DFT results

VIn31Sn16Se16 (space group P2) / r2SCAN+rVV10 / V/N 32.3 Å³ per atom
Sc$_4$SbTe$_4$ (space group C2/m, #12) / a learned potential, on slabs that it relaxed and DFT didn't / mean surface energy γ of the equilibrium morphology (slabs relaxed by ML force field, not by DFT) 0.56 J m⁻² / Wulff area fraction of the main facet family from slabs relaxed with a machine-learning potential but not with DFT 53 % / flatness of the Wulff construction from slabs optimized with a machine-learned interatomic potential and not with DFT 1.213 / elongation of the Wulff construction from slabs optimized with a machine learning interatomic potential but not with DFT 1.06 / Wulff particle sphericity Ψ (surface slabs relaxed by a machine-learning force field, not DFT) 0.85
GeAs$_4$Se$_8$ (space group F$\bar{4}$3m, #216) / r2SCAN meta-GGA / electronic contribution to the dielectric constant from r2SCAN 13.82
BiTiNbO6 (space group P1) / r2SCAN meta-GGA / compression modulus 118 GPa
RhSbTe (2 1 0) (space group P2$_1$3, #198) / r2SCAN+rVV10 / specific surface energy 1.37 J m⁻²
O3-type sodium thiochromite / r2SCAN+rVV10 / V/N 17.6 Å³ per atom; vs observed: volume = 17.77 Å³/atom (300 K, diffraction)
CuCsO (space group Cmcm, #63) / r2SCAN+rVV10 / V/N 25.2 Å³ per atom; vs observed: volume = 25.60 Å³/atom (diffraction)
SnPdMg (space group F$\bar{4}$3m, #216) / r2SCAN meta-GGA / V/N 20.8 Å³ per atom